Calculated properties

At the HSE06 hybrid DFT level, MoO2F2 in P63 shows a calculated band-gap energy of 4.37 eV.

At the r2SCAN meta-GGA level, Hf2Fe3Co in R-3m shows a largest atomic magnetic moment of 2.51 Bohr magnetons, a saturation magnetization of 0.96 T, a magnitude of the spin polarization at the Fermi level of 21 % and a ferromagnetic stabilization energy relative to the lowest competing magnetic order of 123 meV per magnetic atom.

At the r2SCAN+rVV10 level, PtSbPS4 in P21/m shows a density of 5.31 g cm⁻³ and a cohesive energy of 3.85 eV atom⁻¹.

At the DFT (PBEsol) level, HfCoPd2 in P4/mmm shows a V/N of 14.5 Å³/atom.

According to r2SCAN meta-GGA, the (001) surface of AgTiNS in Pmmn has a work function Φ of 3.98 eV.

At the r2SCAN meta-GGA level, BaSn2 in P-3m1 shows a density of 5.77 g cm⁻³, an energy relative to the most stable decomposition products of -51 meV per atom, a cohesive energy of 3.55 eV atom⁻¹ and a density of states at the Fermi level of 0.04 per eV per atom.

At the r2SCAN meta-GGA level, NaOsO3 in R-3 shows a largest atomic magnetic moment of 1.18 Bohr magnetons, a saturation magnetization of 0.00 T and a ferromagnetic stabilization energy relative to the lowest competing magnetic order of -256 meV per magnetic atom. When NaOsO3 (perovskite, Pnma) is measured, the ordered moment is 1 μB (for Os).

According to r2SCAN meta-GGA, Ca2Cu5Co4AuGe4O24 in P222 has a largest atomic magnetic moment of 0.58 Bohr magnetons, a saturation magnetization of 0.06 T and a ferromagnetic stabilization energy relative to the lowest competing magnetic order of 41 meV per magnetic atom.

According to r2SCAN meta-GGA, MgB7 in Imma has a density of 2.64 g cm⁻³, an energy relative to the most stable decomposition products of -30 meV per atom and a cohesive energy of 5.79 eV atom⁻¹. In the lab, it shows a density of 2.59 g/cm³ (MgAlB14 type, powder).

At the r2SCAN+U level, CuFeO2 in I41cd shows a ΔE = E(FM) − E(lowest order, noncollinear included) of 188 meV per magnetic atom.

At the HSE06 hybrid DFT level, NaLaTc2O6 in Pmc21 shows a calculated minimum direct band gap of 2.66 eV, a density of 6.31 g cm⁻³ and an energy relative to the most stable decomposition products of -24 meV per atom.

According to r2SCAN meta-GGA, Rh2CCl2 in P-3m1 has a density of 5.90 g cm⁻³, an energy relative to the most stable decomposition products of 392 meV per atom, a cohesive energy of 4.28 eV atom⁻¹ and a density of states at the Fermi level of 0.28 per eV per atom.